With DFT-PBEsol, we obtain for ZnGeAl in P4mm a formation energy of 0.18 eV per atom.

With DFT-r2SCAN, we obtain for Ca5Si3 in I4/mcm (remark: doubtful: it includes the strain energy of another functional's geometry) a formation energy of -0.55 eV per atom. In the lab, it shows a formation enthalpy of -442.4 kJ/mol, or -0.5731 eV/atom (powder, 298 K, Knudsen effusion mass spectrometry and microbalance).

Calculations on Na5Cl3Br2 in Immm with DFT-PBEsol yield a formation energy of -1.78 eV per atom.

Calculations on W2GeSiO8 in Cmm2 with DFT-PBEsol yield a formation energy of -1.97 eV per atom.

Calculations on Co2FeIn in P4/mmm with DFT-PBE yield a formation energy of 0.04 eV per atom.

Calculations on PtPdTe4 in P21/c with PET-OMAD-S (machine-learned potential) (remark: doubtful: it includes the strain energy of another functional's geometry) yield a formation energy of -0.26 eV per atom.

With PET-OMat-S (machine-learned potential), we obtain for CoAl2 in P-3m1 a formation energy of -0.22 eV per atom.

With DFT-PBE, we obtain for zinc-blende GaN in F-43m (remark: doubtful: it includes the strain energy of another functional's geometry) a formation energy of -0.45 eV per atom. Measurements on GaN (P63mc) find a formation enthalpy of -37.7 kcal/mol (N2 equilibrium pressure).